First-principles data

Formula	Space group	Case	Method	Result	experiment
TiReS4	P-6m2	under 2 GPa	r²SCAN+rVV10	calculated energy gap 0.00 eV	-
rutile-type zirconium oxide	P42/mnm	+3.6% isotropic strain within the (001) plane	DFT-PBEsol	strain component in the direction normal to (001) -2.041 %	-
Nb2Se5	Cmmm	-	SevenNet-l3i5 (machine-learned potential)	lowest q = 0 optical phonon frequency ν_opt (minus sign if imaginary) -71.57 1/cm	-
ordered Ge0.75Si0.25	P3m1	-	DFT (LDA)	cell volume per atom 21.8 Å³/atom	-
LaIrSi3	I4mm	-	AM05	cell volume per atom 17.7 Å³/atom	volume = 18.04 Å³/atom (diffraction)
zinc-blende cadmium selenide	-	-1% isotropic strain within the (001) plane	PBEsol0	calculated energy gap 1.84 eV	unstrained CdSe (zincblende, F-43m): band gap = 1.7 eV (300 K)
GeY2Sb2Te7	P3m1	-1.5% biaxial strain in the (0001) plane	GLLB-SC	calculated E_g^dir 1.018 eV	-
Ag2InN2I	I-4m2	+0.5% isotropic strain within the (001) plane	DFT-PBE	N(E) within ~0.2 eV of E_F 0.330 states/eV per atom	-